Task: estimate the PET-OMat-S (machine-learned potential) result for B2PN (P-4m2).
Answer: lowest zone-center optical phonon frequency (negative if imaginary) 399.2 cm-1

Q: What does DFT (PBE) give for Li2TaNbSe6 (lithium tantalum niobium selenide) (R3)?
A: The conduction-band effective mass is 0.35 m0.

Q: What does MACE-MPA-0+D3(BJ) (machine-learned potential) give for ZnSn3O4 (zinc tin oxide) (P4mm)?
A: The heat of formation is -1.38 eV atom⁻¹.

Task: estimate the DFT (PBEsol) result for TaW4 intermetallic (Fmmm).
Answer: average DOS within approximately ±0.2 eV of the Fermi level 0.393 states/eV per atom, Drude plasma energy ħω_p averaged over directions 6.861 eV and product of resistivity and electron mean free path, averaged over directions 9.384 10⁻¹⁶ Ω m²

Q: What does r2SCAN meta-GGA give for hcp Al (P63/mmc) (at 4.5 GPa)?
A: The a-axis length is 2.778 Å, the c is 4.561 Å, the density is 2.939 g/cm3, the average nearest-neighbour interatomic distance is 2.778 Å and the average nearest-neighbor distance at the 12-coordinate Al site is 2.783 Å.
Experimentally, Al (cubic, Fm-3m) at ambient pressure has a density of 2.7 g/cm³ (293 K).

Q: What does HSE06@PBE give for orthorhombic barium lead oxide (remark: doubtful: the step to a band edge, which was taken from another method's bands, may not hold here)?
A: The computed band gap Eg is 0.38 eV.

Task: estimate the PBE0@PBE result for PbSiO4 (I-4m2).
Answer: computed min. direct gap 2.931 eV

Q: What does revPBE give for PbSiCSn (P3m1)?
A: The average DOS within approximately ±0.2 eV of the Fermi level is 0.309 states/eV per atom and the ⟨vF⟩ is 7.812 10⁵ m/s.

Task: estimate the PET-OMat-S (machine-learned potential) result for MnZn intermetallic (Pm-3m).
Answer: mean atomic volume 13.6 Å³ per atom
In experiments on MnZn (Pm-3m), the volume is 14.47 Å³/atom (diffraction).

Task: estimate the DFT (PBE) result for monoclinic hafnium(IV) oxide (P21/c) (-3% axial strain in the [010] direction).
Answer: conduction-band effective mass 2.53 m0

Q: What does PET-OMAD-S (machine-learned potential) give for Al3Sn (C2/m)?
A: The heat of formation is 0.13 eV atom⁻¹.

Task: estimate the LAK result for TaNbMo2Al12 (Pmmm) (remark: doubtful: it includes the strain energy of another functional's geometry).
Answer: heat of formation -0.38 eV atom⁻¹

Task: estimate the PET-MAD-S 1.6 (machine-learned potential) result for InGa2B3As2P4 (P1).
Answer: lowest zone-center optical phonon frequency (negative if imaginary) 95.50 cm-1

Task: estimate the PET-MAD-S 1.6 (machine-learned potential) result for ZrSi3C2Ge2 (P3m1).
Answer: mean atomic volume 14.9 Å³ per atom

Q: What does TPSS give for Pt4S3Se3Te2 (Pm) (remark: doubtful: it includes the strain energy of another functional's geometry)?
A: The heat of formation is -0.27 eV atom⁻¹.

Q: What does DFT (PBEsol) give for ZrTa4W3C8 (R3m) (-2.4% biaxial strain in the (0001) plane)?
A: The average DOS within approximately ±0.4 eV of the Fermi level is 0.359 states/eV per atom and the average in-plane stress (tensile positive) is -14.93 GPa.

Q: What does DFT-LDA give for gallium sesquitelluride (Ga2Te3) (Cc)?
A: The mean atomic volume is 29.7 Å³ per atom.

Task: estimate the PBE+D3(BJ) result for gallium monosulfide (GaS) (F-43m).
Answer: mean atomic volume 24.8 Å³ per atom
Measurements on GaS (P63/mmc) find a volume of 21.57 Å³/atom (diffraction).

Task: estimate the PET-OMat-S+D3(BJ) (machine-learned potential) result for Hf3Si3N8 (R3).
Answer: lowest zone-center optical phonon frequency (negative if imaginary) 82.38 cm-1

Task: estimate the AM05 result for Hg3ZnCdSeTe4 (Cm) (under biaxial strain of +1.6% in the (010) plane).
Answer: total energy per atom referenced to zero strain 3.772 meV per atom and average in-plane stress (tensile positive) 1.155 GPa

Task: estimate the DFT-LDA result for TiMnS4 (titanium manganese sulfide) (P21/c) (remark: doubtful).
Answer: mean atomic volume 15.1 Å³ per atom

Task: estimate the DFT-LDA result for HfTi2N3 (hafnium titanium nitride) (I4/mmm).
Answer: average DOS within approximately ±0.2 eV of the Fermi level 0.368 states/eV per atom

Task: estimate the MACE-MPA-0 (machine-learned potential) result for TaMo2 intermetallic (Fmmm).
Answer: mean atomic volume 16.5 Å³ per atom

Q: What does PET-OMat-S (machine-learned potential) give for hcp metallic silver (+3% biaxial strain in (0001), no Poisson relaxation)?
A: The total energy per atom referenced to zero strain is 17.36 meV per atom and the average in-plane stress (tensile positive) is 4.700 GPa.

Q: What does TPSS give for TiIr3Si3Ge (Pm) (remark: doubtful: it includes the strain energy of another functional's geometry)?
A: The heat of formation is -0.56 eV atom⁻¹.

Q: What does HSE06@PBE give for a sheet of SnSSe?
A: The computed min. direct gap is 2.141 eV.

Q: What does rev-vdW-DF2 give for LaAlPb intermetallic (I41md)?
A: The mean atomic volume is 28.5 Å³ per atom.

Q: What does DFT-LDA give for a sheet of zirconium(IV) selenide (ZrSe2)?
A: The computed min. direct gap is 0.997 eV.

Task: estimate the DFT (PBEsol) result for Hg2MgZn3Se6 (mercury magnesium zinc selenide) (Cm).
Answer: orientationally averaged effective hole mass (harmonic average) 0.150 m0 and energy relative to the P1 ordering with 50% unlike pairs -0.307 meV per atom

Q: What does GLLB-SC give for CdHgBr2I2 (P-4m2)?
A: The conduction-band effective mass is 0.32 m0.

Task: estimate the PET-OMat-S (machine-learned potential) result for GeSi3 (R3m) (-1.2% axial strain in the [0001] direction).
Answer: total energy per atom referenced to zero strain 1.543 meV per atom and applied uniaxial stress (σ > 0 for tension) -1.956 GPa

Q: What does PET-MAD-S 1.6 (machine-learned potential) give for GaSc2N3 (I4/mmm)?
A: The heat of formation is -1.51 eV atom⁻¹.